Compound	Space group	System	experimental value	Theory	Remark	Result
GeSi5	P2/c, monoclinic	-	-	TPSSh	-	theoretical lowest direct bandgap 1.049 eV
silver orthoarsenate	R3c, rhombohedral	+1% [11-20] uniaxial strain, lateral dimensions fixed	unstrained Ag3AsO4 (P-43n): band gap = 1.6 eV (powder)	GW (G0W0 from HSE06)	-	theoretical lowest direct bandgap 1.968 eV
Pb2SnS3	Amm2, orthorhombic	-	-	r²SCANh	-	theoretical lowest direct bandgap 1.359 eV
Ba2GaSnAs	P2_1/m, monoclinic	-	-	DFT-HSE06	-	theoretical lowest direct bandgap 0.651 eV
CdGeCl4	C2/m, monoclinic	-	-	DD-PBE0	-	theoretical lowest direct bandgap 4.813 eV
Na2Ba2UO2S4	P-1	+1.2% uniaxial strain along [001]	-	DD-r²SCANH	-	theoretical lowest direct bandgap 3.354 eV
ordered PbS0.75Te0.25	Amm2, orthorhombic	-	-	SCAN	-	theoretical lowest direct bandgap 0.665 eV
Pb3Zn3S4Te2	P3m1, trigonal	-	-	DFT-HSE06	-	theoretical lowest direct bandgap 1.185 eV; direction-averaged hole mass mh (harmonic mean) 0.367 m0
TiRuRhAl	F-43m, cubic	(110) plane strained biaxially by -1.2%	-	DFT-HSE06	doubtful	theoretical lowest direct bandgap 0.462 eV
In4GaN5	I4/m	+1.6% uniaxial strain along [100], other dimensions held	Ga0.2In0.8N (alloy, P63mc): band gap = 0.98 eV (film, 10 K, photoluminescence)	DFT (LDA)	doubtful: the gap is so narrow that the bands may be crossed or inverted	theoretical lowest direct bandgap 0.742 eV
Cu2CdSiSe4	I-42m, tetragonal	using the Cu2CdGeSe4 cell parameters	-	PBE0	-	theoretical lowest direct bandgap 2.056 eV; median of the energy distribution of optical transitions 6.290 eV
LiLaSe2	R-3m, rhombohedral	-	-	DFT-PBEsol	-	theoretical lowest direct bandgap 2.304 eV
Cu2HgSiSe4	I-42m	-	-	DFT-HSE06	-	theoretical lowest direct bandgap 1.030 eV; direction-averaged hole mass mh (harmonic mean) 0.353 m0
In5AlGa2PAs7	Pm	-	-	B3PW91	-	theoretical lowest direct bandgap 1.030 eV
ordered In0.75Ga0.25Te0.5S0.5	F222, orthorhombic	-	-	DFT-r2SCAN	-	theoretical lowest direct bandgap 0.218 eV
SnGe5SeTe5	Cm, monoclinic	+3% [001] uniaxial strain	-	DFT-HSE06	doubtful: the cells may differ in a second way, such as a distortion that only some of them made, so their differences needn't come from the stated change	theoretical lowest direct bandgap 0.856 eV
SiCl3	R-3	at 0.5 GPa	-	HSE06+D3	-	theoretical lowest direct bandgap 6.538 eV; median of the energy distribution of optical transitions 11.19 eV
ordered Hf0.5Zr0.5Se2	P2/m, monoclinic	using the ZrTiSe4 cell parameters	-	SCAN	-	theoretical lowest direct bandgap 0.567 eV
RbAgSiCl6	P312, trigonal	at a pressure of 4 GPa	-	DFT-HSE06	-	theoretical lowest direct bandgap 4.392 eV; median of the energy distribution of optical transitions 11.24 eV
RbNaCuP	P2_1/m, monoclinic	-	-	DFT-r2SCAN	-	theoretical lowest direct bandgap 1.205 eV
ordered AlAs0.4Sb0.6	R3m, rhombohedral	-	-	vdW-DF-cx	-	theoretical lowest direct bandgap 0.437 eV
SrTa2O6	P-31m	-1.2% biaxial strain in the (10-10) plane	unstrained SrTa2O6 (orthorhombic, Pnma): band gap = 4.4 eV	GLLB-SC	-	theoretical lowest direct bandgap 7.189 eV
stannite-type Cu2CdGeTe4	-	-	-	DFT-HSE06	-	theoretical lowest direct bandgap 0.685 eV
Cd4Mg2SeTe5	Cm	-	-	DFT-HSE06	-	theoretical lowest direct bandgap 1.912 eV